Computed values

r2SCAN+rVV10 predicts that the CrMo$_4$(110) surface (space group I4/m) (9.7 Å thick film) has a near-Fermi-level density of states (DOS, window half-width ≈ 0.2 eV) of 0.851 states/eV per atom. rVV10 gives a neutral missing S atom (VS) (site 3 of 7) in ZrHf$_3$S$_7$Se (space group P3m1) (simulation box of 36 atoms) (remark: doubtful: the moment doesn't fit the electron count, so bands are partly filled on this k-mesh) a computed largest gap near E$_F$ of 0.267 eV and a computed E$_{LUMO}$ − E$_{HOMO}$ of 0.000 eV. GGA-PBEsol gives the NiPdCo(100) surface (space group C2/m) (5.3 Å thick film) an E$_{surf}$ of 2.1 J m⁻². PET-OMat-S (machine-learned potential) gives CoIrTa (space group P6$_3$/mmc) a formation energy from the elements of -0.5 eV/atom. PET-OMat-S (machine-learned potential) predicts that SrCuAs (space group P-6m2) has a B$_0$ of 55 GPa. GGA-PBEsol predicts that P incorporated on the Te sublattice (PTe) (site 1 of 4) in Hg$_3$Cd$_5$Se$_4$Te$_4$ (space group Pm) (1 out of 8) has an energy of substitution of 1.4 eV. r²SCAN gives TiBaO$_3$ (space group C2/m) a cell volume per atom of 16 Å³ per atom. Experimentally, TiBaO3 (R3m) has a volume of 12.83 Å³/atom (diffraction). GGA-PBEsol predicts that InCu$_2$SeS$_2$ (space group Cc) has a B$_0$ of 78 GPa. HSE predicts that a thin (100)-oriented layer of MoZrHf (t ≈ 8 Å, outermost Zr atoms replaced with Ti) has a computed bandgap of 0.0 eV. BLYP predicts that the MnW$_2$Ti(110) surface (space group F-43m) (6.5 Å thick film) has an electron work function of 3.9 eV. HSE gives the IrBaGe(001) surface (space group P2$_1$3) (6.7 Å thick film) (remark: doubtful: it includes the strain energy of another functional's geometry) an E$_{surf}$ of 0.7 J m⁻². optB88-vdW gives a neutral missing Sn atom (VSn) (next to 4 Au and 2 Cu) in Sn$_6$InCuAu$_4$ (space group P1) (24-atom supercell, referenced to the pure elements) (remark: doubtful: it includes the strain energy of another functional's geometry) an E$_{form}$ of 0.9 eV. HSE gives the WNb$_3$C$_4$(11-20) surface (space group R-3m) (7.8 Å thick film) (remark: doubtful: it includes the strain energy of another functional's geometry) an E$_{surf}$ of 3.1 J m⁻². r²SCAN gives the wolframite-type MoMgO$_4$(110) surface (3.6 Å thick film) an E$_{surf}$ of 0.6 J m⁻². PBEsol+DMFT gives a thin (110)-oriented layer of Ti$_2$HfSe (approximately 10 Å thick, indexed in the ordered unit cell, with V on the outermost Ti sites) a largest long-lived d-shell local moment in the paramagnetic state of 2.304 μ_B and a maximum instantaneous local moment of a d shell of 2.858 μ_B. r²SCAN gives La3SbO3 (space group C2/m) a mean nearest-neighbour (NN) distance of antimony for a coordination number of 21 of 3.805 angstrom. r²SCAN gives Sn incorporated on the Pt sublattice (SnPt) in A15 PtCr$_3$ (space group Pm-3n) (x_Sn = 12.5%) a near-Fermi-level density of states (DOS, window half-width ≈ 0.4 eV) of 1.199 states/eV per atom. B1WC gives Pd$_3$NiZrHf$_2$As$_4$ (space group Cm) a computed bandgap of 0.9 eV. GGA-PBEsol predicts that Pt incorporated on the Pd sublattice (PtPd) in PdMg$_5$ (space group P31m) (1 out of 12) has an energy of substitution of -0.4 eV. r²SCAN predicts that HfTeH$_2$ (space group R3m) has a m$_e$* of 0.29 m_0. GGA-PBEsol gives Cd incorporated on the Sc sublattice (CdSc) in orthorhombic perovskite AlScO$_3$ (1 out of 8) an energy of substitution of 8.1 eV. GGA-PBEsol gives the (11-20) surface of InSnBi (space group P3m1) (5.1 Å film) a near-Fermi-level density of states (DOS, window half-width ≈ 0.2 eV) of 0.458 states/eV per atom. HSE predicts that the GaPdSc(11-20) surface (space group P-6m2) (8.7 Å thick film) has a computed bandgap of 0.0 eV. GGA-PBEsol predicts that a neutral H interstitial in Ti2TaAl9 (space group Fmmm) (36-atom cell, from the pure elements) has an E$_{form}$ of 0.0 eV.